Simulation summary

Task: estimate the r²SCANh result for As3 Sr1 (#12).
Answer: calculated band gap 0.99 eV

Q: What does DFT (PBEsol) give for Ag1 I3 Mg1 (#148) (remark: without LO-TO splitting)?
A: The highest-frequency Γ mode without LO–TO splitting is 238 cm-1.

Task: estimate the rigid-ion Morse (force field) result for Sr2ZnO3 (Immm) (remark: without LO-TO splitting).
Answer: highest-frequency Γ mode without LO–TO splitting 597 cm-1

In the lab, O3 W1 (P4/nmm) shows a volume of 13.83 Å³/atom (diffraction).
Task: estimate the DFT (r2SCAN) result for O3 W1 (#14).
Answer: mean atomic volume 13.3 Å³ per atom

When unstrained NbN (δ, cubic, Fm-3m) is measured, the band gap is 0 eV (a metal, no gap).
Q: What does mBEEF give for WC-type NbN (P-6m2) (-2% biaxial strain in the (10-10) plane)?
A: The calculated band gap is 0.00 eV.

In experiments on Ga2 Mg1 Se4 (defect chalcopyrite-like, tetragonal, I-4), the band gap is 2.96 eV (powder, 300 K, UV-Vis-NIR diffuse reflectance).
Task: estimate the DFT-LDA result for Ga2 Mg1 Se4 (#227).
Answer: calculated band gap 0.72 eV

Q: What does hybrid DFT (HSE06) give for layered antiperovskite Li7O2Br3 (#139)?
A: The calculated Eg (direct) is 6.289 eV.

Task: estimate the DFT (PBEsol) result for Ca1 O1 Se1 Zn1 (#186).
Answer: mean atomic volume 18.3 Å³ per atom

Q: What does DFT-LDA give for 2H-BaNiO3 (#194) (under biaxial strain of +0.75% in the (10-10) plane)?
A: The calculated band gap is 1.01 eV.

Q: What does DFT (r2SCAN) give for ordered Mg0.2Zn0.8S (#160)?
A: The mean atomic volume is 20.2 Å³ per atom.

Q: What does PET-OMAD-S+D3(BJ) (machine-learned potential) give for Al1 Cu1 In1 Li1 S1 Te3 (#1)?
A: The formation energy is -0.49 eV atom⁻¹.

In experiments on unstrained BaF2 (Fm-3m), the smallest direct gap is 11.0 eV (far-UV reflectance).
Q: What does DFT (PBEsol) give for cubic BaF2 (#225) (under biaxial strain of +0.8% in the (110) plane)?
A: The calculated Eg (direct) is 6.794 eV.

Q: What does DFT (r2SCAN) give for WIr3 (Pm-3m)?
A: The elastic stiffness coefficient c44 is 259.2 GPa, the Poisson's ratio (Hill) is 0.252, the longitudinal sound speed in the polycrystalline material is 5.585 km/s, the shear sound speed (polycrystalline) is 3.216 km/s and the θD from the mean sound velocity is 435.3 K.

Task: estimate the CAM-B3LYP result for I1 O6 Sr1 Tl1 (#149).
Answer: calculated band gap 6.20 eV

Q: What does DFT (r2SCAN) give for thortveitite-type In2Ge2O7 (C2/m) (+1% biaxial strain in the (001) plane)?
A: The maximum distance from In to its first-shell neighbors is 2.250 angstrom and the out-of-plane strain normal to (001) is -1.062 %.

Q: What does DFT (r2SCAN) give for Ga2 Mg1 Pt2 Zn2 (#166)?
A: The mean atomic volume is 15.9 Å³ per atom.

Q: What does PET-OMAD-S (machine-learned potential) give for Be2 H6 Ru1 (#225)?
A: The lowest q = 0 optical phonon frequency ν_opt (minus sign if imaginary) is -676.5 cm-1.

Task: estimate the hybrid DFT (HSE06) result for Mo1 Ti1 Zn4 (#216) (remark: doubtful: it includes the strain energy of another functional's geometry).
Answer: formation energy -0.06 eV atom⁻¹

Task: estimate the DFT-LDA result for O8 Ti1 Zn6 (#225) ([111] axis strained uniaxially by +0.75%).
Answer: calculated band gap 1.42 eV

Task: estimate the DFT (PBEsol) result for O2 Se1 Sr1 Zr1 (#99).
Answer: formation energy -2.84 eV atom⁻¹

Task: estimate the DFT (r2SCAN) result for Cu1 Mo1 Nb2 (#123).
Answer: resistivity–mean free path product in the basal plane 9.275 10⁻¹⁶ Ω m² and ρλ figure of merit for c-axis transport 7.261 10⁻¹⁶ Ω m²

Q: What does GW (G0W0 from HSE06) give for B1 Ga3 P4 (#160) ([0001] axis strained uniaxially by -1%)?
A: The calculated band gap is 1.80 eV.

Q: What does DFT (r2SCAN) give for Cu2 Mg1 O4 (#88) (remark: without LO-TO splitting)?
A: The highest-frequency Γ mode without LO–TO splitting is 708 cm-1.

Task: estimate the vdW-DF result for Ag3H2F (I4/mmm).
Answer: lowest q = 0 optical phonon frequency ν_opt (minus sign if imaginary) -197.6 cm-1

Task: estimate the DFT (PBEsol) result for Al1 Cu1 Ga1 Ta1 (#47).
Answer: Poisson's ratio (Hill) 0.263, longitudinal sound speed in the polycrystalline material 5.319 km/s, shear sound speed (polycrystalline) 3.017 km/s and θD from the mean sound velocity 410.2 K

Q: What does DFT (r2SCAN) give for Zr2Ti3VO2 (Imm2) (-1.2% uniaxial strain along [010])?
A: The maximum distance from Zr to its first-shell neighbors is 2.320 angstrom and the mean transverse strain ε_trans is 0.260 %.

Q: What does DFT (PBEsol) give for ordered CdSe0.6Te0.4 (#44)?
A: The formation energy is -0.48 eV atom⁻¹.

Task: estimate the rev-vdW-DF2 result for Ge4 Ta1 V4 Zr3 (#107).
Answer: formation energy -0.57 eV atom⁻¹

Q: What does DFT (r2SCAN) give for ordered Sn0.2Ge0.8Se0.8Te0.2 (#160) (under biaxial strain of -0.75% in the (0001) plane)?
A: The mean atomic volume is 25.4 Å³ per atom.

Task: estimate the rMS-RPBEl result for ordered Sc0.5In0.25Al0.25N (#166).
Answer: calculated band gap 1.65 eV

Q: What does DFT (PBEsol) give for Br6 Cs1 Hg1 Y1 (#149) (under 3 GPa)?
A: The lowest q = 0 optical phonon frequency ν_opt (minus sign if imaginary) is -30.85 cm-1, the mean electronic dielectric constant ε∞ is 3.974, the direction-averaged n(0) is 1.993 and the signed birefringence (nε − nω) is -0.089.

Task: estimate the MACE-MPA-0 (machine-learned potential) result for Co1 Ga5 Ta2 (#21).
Answer: formation energy -0.15 eV atom⁻¹